Computed values

Q: What does LDA give for a film with its surfaces parallel to the (110) planes of KHg2 (about 9 Å thick, with Au for the outermost Hg)?
A: The work function is 3.45 eV.

Q: What does PBE give for Ni substituting for Ag in AgCd2CCl [Pm] (1 in 6)?
A: The net spin moment of the cell is 1 μB and the largest spin moment on one atom is 0.605 μB.

Q: What does PBE give for a neutral Ge-on-Zn antisite in a sheet of ZnGeCl6 (32-atom cell, from the pure elements)?
A: The defect formation energy is 1.12 eV.

Task: estimate the LDA result for double perovskite LiSr2ReO6 [I4/m, No. 87].
Answer: energy of formation -2.94 eV/atom

Q: What does AM05 give for the (11-20) surface of Cd4S3Se [P3m1] (8.5 Å film)?
A: The electron affinity is 4.10 eV.

Task: estimate the MACE-MPA-0 (machine-learned potential) result for the (100) face of RuIrNiSi6 [Imm2, No. 44] (5.8 Å film).
Answer: surface energy 1.31 J/m2

Q: What does LDA give for a neutral Hf vacancy in CaHfO2F2 [R3m] (24-atom cell, from the pure elements) (remark: doubtful)?
A: The defect formation energy is 17.76 eV.

Task: estimate the r2SCAN result for the (11-20) face of ScCu2N2I [P-6m2, No. 187] (4.8 Å film).
Answer: density of states within about 0.2 eV of the Fermi level 0.783 states/eV per atom

Q: What does PBEsol give for GeSi2N4 [Fd-3m]?
A: The energy of formation is -0.89 eV/atom.

Task: estimate the PBEsol result for Cd2STe [P3m1, No. 156].
Answer: lattice constant a 4.338 Å, lattice constant c 7.125 Å, density 5.499 g/cm³, mean distance to the nearest neighbour 2.592 Å and shortest distance between two atoms 2.513 Å

Task: estimate the HSE06@PBE result for the neutral Se vacancy (site 2 of 3) in Al2Se3 [Cc, No. 9] (30-atom cell).
Answer: theoretical widest gap near the Fermi level 2.377 eV and theoretical gap between filled and empty levels 2.377 eV
Measurements on undoped Al2Se3 (α, monoclinic, Cc) find a band gap of 3.1 eV.

Task: estimate the HSE06 result for a Cu-for-Mg substitution (site 2 of 3) in Mg5ZnO6 [C2/m, No. 12] (10% Cu).
Answer: theoretical gap between filled and empty levels 2.958 eV, net spin moment of the cell 1 μB and largest spin moment on one atom 0.727 μB

Q: What does LDA give for SnS [Pnma, No. 62] (remark: doubtful: it includes the strain energy of another functional's geometry)?
A: The energy of formation is -0.56 eV/atom.
When SnS (Pnma) is measured, the formation enthalpy is -100 kJ/mol (298 K).

Task: estimate the GLLB-SC result for BaSbCl [Cc, No. 9].
Answer: theoretical smallest direct gap 0.923 eV

Q: What does PBE+D3(BJ) give for HfZr2SnSe8 [C2/m, No. 12]?
A: The theoretical band gap is 0.00 eV.

Q: What does PBE+D3(BJ) give for W2Mo2S7Se [Pm, No. 6]?
A: The energy of formation is -0.93 eV/atom.

Q: What does HSE06 give for an atomically thin sheet of W2Te3S (remark: doubtful: the step to a band edge, which was taken from another method's bands, may not hold here)?
A: The ionization energy is 4.99 eV.

Task: estimate the PET-MAD-S 1.6 (machine-learned potential) result for NaLi3F4 [Pm-3m, No. 221].
Answer: highest zone-centre vibration of the computed cell 481.6 cm⁻¹ and energy of mixing from LiF and NaF in the Fm-3m structure 71.55 meV/atom

Q: What does PBEsol give for Ba2ZnWO6 [Fm-3m]?
A: The mean electronic relative permittivity is 4.995, the long-wavelength refractive index (mean over directions) is 2.235 and the birefringence (extraordinary less ordinary index) is 0.000.

Q: What does r2SCAN give for the (010) face of Y2Sc3AlN6 [C2/m, No. 12] (14.6 Å film)?
A: The theoretical smallest direct gap is 0.811 eV.

Q: What does r2SCAN give for the neutral I self-interstitial in Rb2O6IBr [R3m, No. 160] (30-atom cell) (remark: doubtful)?
A: The net spin moment of the cell is 0.500 μB and the largest spin moment on one atom is 0.086 μB.

Q: What does rev-vdW-DF2 give for CrSiTe3 [R-3, No. 148]?
A: The largest spin moment on one atom is 3.023 μB.
Measurements on it find an ordered moment of 2.8 μB (rhombohedral van der Waals layered, single crystal, for Cr, 2 K, isothermal magnetization).

Q: What does PBE give for the (100) face of SiO2 [Pna21, No. 33] (10.3 Å film)?
A: The electron affinity is 4.72 eV.
Measurements on SiO2 (phase not stated) find an electron affinity of 0.9 eV.

Task: estimate the SevenNet-0+D3(BJ) (machine-learned potential) result for GeSiO4 [C2221].
Answer: energy of formation -2.26 eV/atom